DFT results

When NiGeB2O6 [R-3] is calculated with r2SCAN+U, the bulk modulus is 193 GPa.
When GaSiP [Imm2] is calculated with r2SCAN+rVV10, the lattice thermal conductivity in its best direction at 300 K by the Boltzmann equation in r2SCAN is 54.12 W/(m K).
When Mn3Pd5 [P4/mmm] is calculated with PBEsol, the mean spin polarisation of a current that phonons alone scatter is 52 %, the largest spin polarisation along any direction of a current that phonons alone scatter is 56 %, the size of the mean spin polarisation of a current that phonons alone scatter is 52 % and the phonon-limited resistivity at 300 K along the best direction is 10.17 μΩ cm.
We ran r2SCAN+rVV10 on Bi2PdNiSr [P4/nmm] (remark: with spin-orbit coupling) and found that its energy above competing phases is 69 meV/atom.
We ran r2SCAN+U on NiSeO4·H2O [C2/c] and found that its energy of formation is -1.06 eV/atom.
We ran r²SCAN on Ir3Pu4Li [Im-3m] and found that its largest atomic moment is 4.81 μB, its magnetisation is 1.42 T, its size of the spin polarisation at Fermi level is 1 % and its lead of parallel spins over the best other order is 75 meV per magnetic atom.
When Ta15Ba2O32 [R-3] is calculated with r2SCAN, from the optical spectrum, the plasma energy of the free electrons is 0.62 eV.
When BiGeTe3 [P-31m] is calculated with derived from AMSET without the carriers' screening of phonons (r2SCAN's bands fitted to HSE06's, with spin-orbit coupling), and from the phonons' Boltzmann equation (r2SCAN+rVV10), the peak figure of merit with electrons at 600 K for the lattice scaled from 300 K is 0.206.
We ran r²SCAN on MoHfN2 [Pnma] (remark: without scattering by electrons; metallic, and in good metals electrons carry most of the heat; the lattice part leaves out scattering by electrons, so may be too high) and found that its lattice thermal conductivity along a at 300 K by the Boltzmann equation in r2SCAN is 9.57 W/(m K), its lattice thermal conductivity along b at 300 K by the Boltzmann equation in r2SCAN is 22.05 W/(m K), its lattice thermal conductivity along c at 300 K by the Boltzmann equation in r2SCAN is 9.83 W/(m K), its mean lattice thermal conductivity with one isotope of each element at 300 K by the Boltzmann equation in r2SCAN is 14.69 W/(m K) and its lattice thermal conductivity in its best direction at 300 K by the Boltzmann equation in r2SCAN is 22.05 W/(m K).
As measured, ZrSiTe (P4/nmm) has a bulk modulus of 40.9 GPa (single crystal, high-pressure single-crystal X-ray diffraction). When ZrSiTe [P4/nmm] is calculated with LDA, the bulk modulus is 81 GPa.
We ran r²SCAN on Al3LuC3 [P63/mmc] and found that its density is 5.73 g/cm³, its energy above competing phases is -85 meV/atom and its cohesive energy is 5.89 eV/atom.
Experimentally, SnTe (Fm-3m) has a volume of 31.45 Å³/atom (diffraction). We ran r2SCAN+rVV10, at 300 K with vibrations on NaCl-type SnTe and found that its volume at 300 K with vibrations by r2SCAN is 32.40 Å³ per atom.
When Nb5Sr3O15 [C2/m] is calculated with r²SCAN, the bulk modulus is 200 GPa.
We ran evGW0 from r2SCAN on Ruddlesden–Popper Sn2Ba3O7 and found that its least direct gap by evGW0 is 4.64 eV.
We ran r2SCAN+rVV10 on ScHoO3 [Pnma] and found that its energy of formation is -3.96 eV/atom.
We ran r2SCAN+rVV10 on BaAu2SiSe4 [I222] and found that its bulk modulus is 35 GPa.
We ran r2SCAN+rVV10 on Ge2Se3 [Pnma] and found that its bulk modulus is 28 GPa.
We ran HSE06 on AcGaO3 [Pm-3m] and found that its calculated band gap is 5.03 eV.
When TaNaSiO5 [C2/c] is calculated with r2SCAN+rVV10, the net moment is 0.00 μB/atom.
When Be2ZnTe3 [Cc] is calculated with HSEsol, the calculated least direct gap is 2.98 eV, the calculated band gap with spin-orbit coupling is 2.29 eV, the density is 5.43 g/cm³ and the energy above competing phases is 11 meV/atom.
When Sn2NiLi [R3m] is calculated with G0W0 from r2SCAN, the lifetime of electrons at 2 eV by G0W0 is 11.1 fs, the inelastic mean free path of electrons at 2 eV by G0W0 is 7.7 nm, the inelastic mean free path of electrons at 5 eV by G0W0 is 2.0 nm, the lifetime of holes at 2 eV by G0W0 is 7.7 fs and the inelastic mean free path of holes at 2 eV by G0W0 is 1.1 nm.
We ran r²SCAN on KCuTe [P63/mmc] and found that its static permittivity is 8.9.
We ran r²SCAN on the (101) surface of Ta2BC [Cmcm] and found that its surface energy is 2.28 J/m2.
We ran Boltzmann equation in r2SCAN, with Te's mass set to 32 on ordered Mg0.5Hg0.5Te [P-4m2] (temperature: 300, mass of: Te, mass: 32.0) and found that its share of the lattice thermal conductivity that is tunnelling between modes at 300 K by the Boltzmann equation in r2SCAN, with one element's mass changed is 4.12 %, its share of the heat-carrying phonons' scattering that is by four-phonon collisions at 300 K by the Boltzmann equation in r2SCAN, with one element's mass changed is 30.6 %, its free path beyond which half of the heat is carried at 300 K by the Boltzmann equation in r2SCAN, with one element's mass changed is 10.8 nm, its lattice thermal conductivity along a at 300 K by the Boltzmann equation in r2SCAN, with one element's mass changed is 2.09 W/(m K), its lattice thermal conductivity along b at 300 K by the Boltzmann equation in r2SCAN, with one element's mass changed is 2.09 W/(m K) and its lattice thermal conductivity along c at 300 K by the Boltzmann equation in r2SCAN, with one element's mass changed is 1.15 W/(m K).
We ran HSE06 on Ba2GeAs2 [P21/c] and found that its complexity factor of the electrons in HSE06 is 5.2, its electron mass in HSE06, in the lightest direction is 0.28 mₑ, its electron mass in HSE06, in the heaviest direction is 4.02 mₑ, its least vertical distance from the electrons' band to the next, near its edge, in HSE06 is 0.13 eV, its assured complexity factor of the electrons in HSE06 is 5.2 and its assured density-of-states mass of the electrons in HSE06 is 1.70 mₑ.
When TaI2Br2 [Immm] is calculated with Boltzmann equation in r2SCAN+rVV10, the share of the lattice thermal conductivity that is tunnelling between modes at 300 K by the Boltzmann equation in r2SCAN is 3.31 %, the ratio of the best direction's lattice thermal conductivity to the worst's at 300 K by the Boltzmann equation in r2SCAN is 6.91, the lattice thermal conductivity in its worst direction at 300 K by the Boltzmann equation in r2SCAN is 0.56 W/(m K), the mean width of the phonons, as a share of their frequency, at 300 K by the Boltzmann equation in r2SCAN is 1.48 % and the mean lattice thermal conductivity at 300 K by the Boltzmann equation in r2SCAN is 1.72 W/(m K).
Measurements on GeS2 (amorphous) find a shear modulus of 8.9 GPa and a Young's modulus of 20 GPa. When GeS2 [P42/nmc] is calculated with r2SCAN+rVV10, the shear modulus is 19 GPa and the Young's modulus is 49 GPa.
When TlCl2 [I41/a] is calculated with HSEsol, the electronic permittivity is 3.49, the lowest optical vibration at Γ is 25 cm⁻¹ and the highest vibration at Γ, with the longitudinal shift is 306 cm⁻¹.
We ran r²SCAN on Rh2SrB2 [I4/mmm] and found that its bulk modulus is 101 GPa.
When AgCo4Sc5 [P4/mmm] is calculated with r2SCAN, quasi-harmonic to first order, the mean linear thermal expansion at 300 K by r2SCAN is 11.4 10⁻⁶/K, the mean linear thermal expansion from 300 to 1000 K by r2SCAN is 12.0 10⁻⁶/K, the mean Grüneisen parameter at 300 K by r2SCAN is 1.34 and the thermal pressure coefficient at 300 K by r2SCAN is 3.17 MPa/K.
We ran r2SCAN+rVV10 on AuGeTe [Pmn21] and found that its shear modulus is 14 GPa and its Young's modulus is 38 GPa.
When ordered Cs1.5Na0.5S [P21/m] is calculated with r2SCAN+rVV10, the density is 3.98 g/cm³, the energy above competing phases is 17 meV/atom and the cohesive energy is 2.89 eV/atom.